At the MS-B86bl level, AgGa₂Ge (P4/mmm) (remark: doubtful) shows a Fermi velocity averaged over the Fermi surface of 11.26 10⁵ m/s.
At the rVV10 level, HfSnSe4 (P2/m) shows a D(E) averaged from about 0.2 eV below to about 0.2 eV above E_F of 0.286 states/eV per atom.
According to HSE06, Mg₂RuGa₃ (R-3m) has a D(E) averaged from about 0.4 eV below to about 0.4 eV above E_F of 0.308 states/eV per atom.
At the HSE06 level, VPd₃ (Pm-3m) (remark: not the ground state; doubtful; without LO-TO splitting) shows a maximum zone-center phonon frequency (no LO-TO splitting) of 205 cm⁻¹.
Measurements on unstrained Ba2RuInO6 (P-3m1) find a volume of 14.34 Å³/atom (diffraction). According to PBEsol, Ba₂RuInO₆ (Fm-3m) (biaxial ε_∥ = +0.5%, (111) plane) (remark: not the ground state) has a cell volume per atom of 14 Å³ per atom.
At the vdW-DF-C09 level, LaAg₂Au₂ (Immm) (remark: doubtful: the cell and its end members may not have kept one structure) shows a mixing energy relative to LaAu₄ and LaAg₄ in the I4/mmm structure of -35.14 meV atom⁻¹.
At the MS-PBEl level, La₄YBiO₆ (C2/m) shows a D(E) averaged from about 0.4 eV below to about 0.4 eV above E_F of 0.362 states/eV per atom.
At the PBE0-1/3 level, CaTl₂SiSe₄ (I-42m) shows a cell volume per atom of 28 Å³ per atom.